Computed values

Q: What does HLE17 give for monoclinic Mg₈O₂AsS₅ (Cc) (middle one of the dopant pairs) (remark: doubtful)?
A: The calculated widest gap near the Fermi level is 1.540 eV.

Task: estimate the HSE06 result for a neutral indium antisite on the tellurium site (In_{Te}) in orthorhombic ordered InTe₀.₅S₀.₅ (Pmn2₁) (32 atoms per supercell).
Answer: calculated widest gap near the Fermi level 0.342 eV and calculated gap between filled and empty levels 0.000 eV

Task: estimate the GW (G0W0 from r2SCAN) result for zinc-site calcium (Ca_{Zn}) in wurtzite ZnTe (site fraction 1/18).
Answer: calculated widest gap near the Fermi level 2.390 eV and calculated gap between filled and empty levels 2.390 eV
Experimentally, ZnTe (P63mc) has a band gap of 2.3 eV (nanostructure, micro-photoluminescence of single nanowires at room temperature).

Q: What does DD-r2SCANH give for Ge substituting for N in PtN2 (Pa-3) (1 in 16) (remark: doubtful)?
A: The calculated widest gap near the Fermi level is 0.565 eV, the net spin moment of the cell is 0.250 μB and the largest spin moment on one atom is 0.015 μB.

Q: What does HSE12s give for selenium-site chlorine (Cl_{Se}) in trigonal MgPb₂S₂Se (P3m1) (site fraction 1/4)?
A: The calculated widest gap near the Fermi level is 0.432 eV, the calculated gap between filled and empty levels is 0.000 eV, the net spin moment of the cell is 1 μB and the largest spin moment on one atom is 0.054 μB.

Task: estimate the HSE06 result for bromine-site tellurium (Te_{Br}) in tetragonal Rb₂CdCl₂Br₂ (I4/mmm) (site fraction 1/10).
Answer: calculated widest gap near the Fermi level 1.445 eV, calculated gap between filled and empty levels 1.298 eV, net spin moment of the cell 1 μB and largest spin moment on one atom 0.591 μB

Task: estimate the rVV10 result for Se substituting for O (site 2 of 3) in SO3 (P21/c) (1 in 24).
Answer: calculated widest gap near the Fermi level 2.694 eV and calculated gap between filled and empty levels 2.694 eV

Task: estimate the B1WC result for a neutral selenium monovacancy (V_{Se}) (site 5 of 5) in rhombohedral MgZn₆Se₅Te₂ (R3m) (42 atoms per supercell).
Answer: calculated widest gap near the Fermi level 1.184 eV and calculated gap between filled and empty levels 1.184 eV